First-principles data

Sc6Ni5Ru (Cmmm)
functional: DFT (r2SCAN)
volume: 15.7 Å³/atom

orthorhombic calcium titanate
functional: r²SCAN+rVV10
volume: 11.1 Å³/atom
measured: volume = 11.17 Å³/atom (298 K, diffraction)

AgHg₂AlS₄ (I-42m, No. 121), Cr atom occupying an Al lattice site
functional: r²SCAN, against HSE06's band edges
defect's donor level, below the conduction-band bottom: 0.46 eV
defect's deepest level, from the nearer band edge: 0.46 eV

delafossite AgScO₂
functional: the study of doping limits (r²SCAN, against HSE06's band edges)
n-type doping limit below the conduction-band bottom: 1.07 eV

La₈Ti₈Sb₇PO₄₈ (P312, No. 149)
functional: HSEsol
calculated band gap with spin-orbit coupling: 4.60 eV
density: 5.57 g/cm³
energy above competing phases: 45 meV/atom

ThCr2Si2-type SrPd₂Sb₂(105)
functional: r²SCAN+rVV10
surface energy: 0.78 J/m2

Ru₂Pt (R-3m, No. 166)
functional: DFT (r2SCAN)
formation energy: 0.00 eV/atom

MgBe₇Cd₈Sn₁₆P₃₂ (P-4, No. 81)
functional: r²SCANh
calculated band gap: 1.68 eV

ZrSi₂₉N₄₀ (Pm, No. 6)
functional: DFT (r2SCAN)
volume: 10.6 Å³/atom

Ca₄₇MoSn₁₆O₁₆ (I4/mmm, No. 139)
functional: DFT (r2SCAN)
formation energy: -1.75 eV/atom

La₄Pd₃Bi₈ (P-4m2, No. 115)
functional: hybrid DFT (HSE06)
calculated band gap: 0.00 eV

HgWO4 (C2/c), (111) surface
functional: DFT (r2SCAN)
surface energy: 0.38 J/m2

Ti₃SnC₄(221) (Pm-3m, No. 221)
functional: DFT (r2SCAN)
surface energy: 1.49 J/m2

Ag2CdGeTeSe3 (Cm)
functional: HSE06 with spin-orbit coupling where it matters, at 300 K
density-of-states mass of the holes in HSE06: 0.52 mₑ

La₄Mg (I4/mmm, No. 139)
functional: r²SCAN+rVV10
density: 5.51 g/cm³
energy above competing phases: -5 meV/atom
cohesive energy: 3.80 eV/atom
states at Fermi level: 0.85 per eV per atom

Ca₅Ga₂As₆ (Pbam, No. 55)
functional: the study of doping limits (r²SCAN, against HSE06's band edges)
n-type doping limit below the conduction-band bottom: -0.34 eV
p-type doping limit above the valence-band top: -0.65 eV

Gd₂Al₃Si₄ (Cmce, No. 64)
functional: DFT (r2SCAN)
shear modulus: 53 GPa
Young's modulus: 133 GPa

Cu₂CdSnTeSe₃ (Cm, No. 8)
functional: hybrid DFT (HSE06)
calculated band gap: 0.58 eV

Ti2GeC MAX phase (P63/mmc), (10-10) surface
functional: RPBE
remark: on (10−10), O next to Ti, H to C
energy of H2O's fragments side by side in RPBE: -0.79 eV

Ce₃O₂Se₃(001) (I4/mmm, No. 139)
functional: DFT (r2SCAN)
surface energy: 0.59 J/m2

Tb₃InC(111) (Pm-3m, No. 221)
functional: DFT (r2SCAN)
surface energy: 1.55 J/m2

geikielite (MgTiO3) (R-3)
functional: DD-r²SCANH
calculated band gap: 6.18 eV
measured: band gap = 3.7 eV (geikielite)

Pt₂SnSb₂Te (P2₁, No. 4)
functional: DFT (r2SCAN)
shear modulus: 49 GPa
Young's modulus: 128 GPa

Au₂Cd₃ (P-3m1, No. 164)
functional: DFT (r2SCAN)
bulk modulus: 85 GPa

cubic strontium fluoride
functional: DFT (r2SCAN)
density: 4.30 g/cm³
energy above competing phases: -872 meV/atom
cohesive energy: 5.42 eV/atom
measured: density = 4.24 g/cm³ (293 K), cohesive energy = 5.3 eV per atom

ThWSi₂(112) (Pnma, No. 62)
functional: r²SCAN+rVV10
surface energy: 1.80 J/m2

RhSnTe (Pbca, No. 61)
functional: DFT (r2SCAN)
volume: 22.3 Å³/atom

Zr₃Ge(001) (P4₂/n, No. 86)
functional: r²SCAN+rVV10
surface energy: 2.00 J/m2

NiPd3 (Pm-3m)
functional: DFT (r2SCAN)
magnetic moment: 0.51 μB/atom

Sr24W7SbO48 (P-1)
functional: r²SCANh
calculated band gap: 0.74 eV

Y₄AlSe₃ (Pm-3m, No. 221)
functional: r²SCAN+rVV10
bulk modulus: 75 GPa

tau-Hf₂Co₂₁B₆(111)
functional: RPBE
adsorption energy of H by RPBE: -0.57 eV
adsorption energy of CH3 by RPBE: 0.41 eV
adsorption energy of H less that of CH3 by RPBE: -0.98 eV